| Crystal | Space group | Case | Functional | Calculated band gap Eg [eV] | experimental value |
|---|---|---|---|---|---|
| Ta3CN2 | P-6m2 | - | LAK | 0.00 | - |
| monoclinic ordered W0.875Mo0.125 | C2/m | -2.4% equibiaxial strain in (001) | DFT (PBEsol) | 0.00 | - |
| orthorhombic NbWMo6 | Pmmm | [100] axis strained uniaxially by +3.6% | DFT (PBEsol) | 0.00 | - |
| tetragonal LuSiGeNbO8 | I-4m2 | - | rVV10 | 2.80 | - |
| monoclinic ScGa3O6 | Cm | - | DFT-LDA | 2.76 | - |
| 2H-WSe2 | - | at 6 GPa | HSE06 hybrid DFT | 1.00 | WSe2 (2H, P63/mmc) at ambient pressure: band gap 1.2 eV |
| tetragonal TiMoIr3Co3 | P-4m2 | +2% equibiaxial strain in (001) | PW91 | 0.00 | - |
| ilmenite-type MnSnO3 | - | +3% equibiaxial strain in (0001) | SCAN | 0.45 | - |
| monoclinic ordered Y3Sc0.5In0.5N4 | C2/m | - | DFT (PBEsol) | 0.44 | - |
| hexagonal ordered InGa0.5Al0.5O3 | P-6m2 | under +4.5% shear between [0001] and [11-20] | HSE06@PBE | 3.10 | - |
| monoclinic ordered Ta0.5Nb1.5CN | C2/m | +4.5% equibiaxial strain in (100) | DFT (PBE) | 0.00 | - |
| trigonal Hf3V3C4 | P3m1 | - | DFT (PBEsol) | 0.00 | - |
| zincblende AlP | - | +0.5% equibiaxial strain in (110) | HSE06 hybrid DFT | 2.33 | unstrained AlP (F-43m): band gap 2.45 eV (300 K, indirect) |
| monoclinic ordered Ta0.75Nb0.25NO | Cm | -2% equibiaxial strain in (100) | DFT (PBE) | 2.10 | - |
| tetragonal ordered PbHf0.5Zr0.5O3 | I4mm | -1% equibiaxial strain in (110) | DFT (PBEsol) | 2.14 | - |
| monoclinic Au3Fe | C2/m | - | WC | 0.00 | - |
| hcp Y | P63/mmc | - | DFT (PBEsol) | 0.00 | band gap 0 eV (α, a metal, no gap) |
| tetragonal CsTlHBr | P4mm | - | DFT (PBE) | 1.82 | - |
| Cs2Au2I3Cl3 | Fmm2 | +1.2% uniaxial strain along [001] | HSE06@PBE | 1.02 | - |
| monoclinic ordered K0.5Li0.5HO | Pm | - | PBE+D3 | 3.02 | - |
| monoclinic ZrTi2NiSi4 | Pm | under +3% shear between [100] and [010] | DFT (PBEsol) | 0.00 | - |
| Rb2SiF6 | Fm-3m | +0.5% uniaxial strain along [111] | DFT (PBEsol) | 7.29 | - |
| wurtzite CdS | - | - | DFT (PBEsol) | 1.07 | band gap 2.4 eV (bulk) |
| trigonal PbSnCO | P3m1 | - | DFT (PBE) | 0.00 | - |
| ZrSnTe4 | - | freestanding sheet, +2.4% uniaxial strain along the shortest lattice vector | DFT (PBE) | 0.00 | - |
| trigonal Ga2AlN3 | P3m1 | -0.5% equibiaxial strain in (0001) | HSE06@PBE | 3.72 | Ga2AlN3 (alloy, P63mc): band gap 4.09 eV (film, photoluminescence peak) |
| tetragonal HfZr2MoO8 | P-4m2 | - | LDA (VWN) | 0.00 | - |
| rhombohedral ordered NaCl0.5Br0.5 | R-3m | +2% equibiaxial strain in (10-10) | PBE+SOC | 3.89 | - |
| RhIrO4 | Cmmm | +3.38% shear strain between [100] and [001] | LAK | 0.00 | - |
| Sn3Pb3Si2 | Pmm2 | at 2 GPa | r2SCAN meta-GGA | 0.00 | - |
| tetragonal Na2ScBiSb | P4/nmm | at 1.5 GPa | DFT (PBEsol) | 0.00 | - |
| hexagonal Mo3InSe3 | P63/m | uniaxial ε_[11-20] = +3%, ε⊥ = 0 | DFT (PBEsol) | 0.00 | unstrained Mo3InSe3 (P63/m): band gap 0 eV (a metal, no gap) |